Calculated properties

DFT-r2SCAN gives Co2LaB2 (#139) a volume of 13.2 Å³/atom.
DFT-HSE06 gives NiIrSr (#74) a volume of 17.8 Å³/atom.
vdW-DF3-opt1 predicts that C4H12F4O2Se2Sn2 (#2) has a volume of 11.5 Å³/atom.
HSE12 predicts that Ni5GaP (P4/mmm) (+1.6% biaxial strain in the (100) plane) has a volume of 11.3 Å³/atom.
optB86b-vdW predicts that Cu7Ni (#139) has a volume of 11.5 Å³/atom.
DFT-HSE06 gives Nb12WO33 (C2) (-0.5% biaxial strain in the (100) plane) a volume of 13.7 Å³/atom.
r2SCAN+D3(BJ) predicts that C12H14Ru (P212121) (at 4.5 GPa) has a volume of 7.0 Å³/atom. When C12H14Ru (P212121) at ambient pressure is measured, the volume is 8.68 Å³/atom (100 K, diffraction).
B3PW91 predicts that Cu2SrSnSe4 (I-42m) (remark: doubtful: it relaxed to a cell whose proportions differ from the given one's by over 8%) has a volume of 26.6 Å³/atom.